| formula | symmetry | case | theory | volume per atom [Å³/atom] | observed |
|---|---|---|---|---|---|
| Ba$_{2}$Au$_{3}$Sb$_{3}$O$_{8}$ | R32, no. 155 | external pressure of 5 GPa | DFT-PBE | 15.9 | - |
| InGa$_{5}$P$_{5}$As | P3m1, no. 156 | +1% strain applied along the [0001] axis | DFT-PBE | 22.4 | - |
| Na$_{2}$CO$_{3}$ | C2/m, no. 12 | -2.4% biaxial strain parallel to (001) | DFT-PBE | 11.7 | unstrained Na2CO3 (C2/m): volume 11.52 Å³/atom (diffraction) |
| ordered Ni$_{2}$Ge$_{0.5}$Sn$_{0.5}$ | P-6m2, no. 187 | external pressure of 7.5 GPa | LAK | 12.6 | - |
| ZrTaWSi6 | P2 | +0.75% uniaxial strain along [010] | PET-MAD-S 1.6 (machine-learned potential) | 14.6 | - |
| ordered In$_{0.6}$Ga$_{0.4}$P$_{0.8}$As$_{0.2}$ | R3m, no. 160 | external pressure of 4 GPa | MACE-MPA-0 (machine-learned potential) | 23.7 | - |
| Co$_{2}$NiSi$_{6}$ | I4/mmm, no. 139 | -2% biaxial strain parallel to (001) | PET-OMat-S (machine-learned potential) | 12.7 | - |
| PbZrO$_{3}$ | P4mm, no. 99 | - | DFT-PBE | 15.0 | PbZrO3 (Pbam): volume 14.27 Å³/atom (100 K, diffraction) |
| InGa$_{2}$Al$_{3}$As$_{6}$ | Pm, no. 6 | - | DFT-PBEsol | 23.6 | - |
| B1 PbSe | - | - | CHGNet 0.3.0 (machine-learned potential) | 30.0 | volume 28.67 Å³/atom (298 K, diffraction) |
| CdHgAsCl | P3m1, no. 156 | external pressure of 1 GPa | PET-OMat-S (machine-learned potential) | 30.6 | - |
| wurtzite AlN | - | - | DFT-r2SCAN | 10.4 | volume 10.43 Å³/atom (diffraction) |
| Heusler LiAg$_{2}$In | Fm-3m, no. 225 | +1% strain applied along the [111] axis | DFT-PBE | 18.5 | unstrained LiAg2In (Fm-3m): volume 17.72 Å³/atom (diffraction) |
| matlockite-type BaFBr | P4/nmm | - | PBE+D3(BJ) | 26.0 | volume 25.20 Å³/atom (diffraction) |
| cubic double perovskite Ba2FeMoO6 | - | at 6 GPa | MACE-MPA-0 (machine-learned potential) | 13.2 | Ba2FeMoO6 (Fm-3m) at ambient pressure: volume 13.13 Å³/atom (diffraction) |
| cubic CsPbF$_{3}$ | Pm-3m, no. 221 | - | DFT-PBE | 23.6 | volume 21.77 Å³/atom (diffraction) |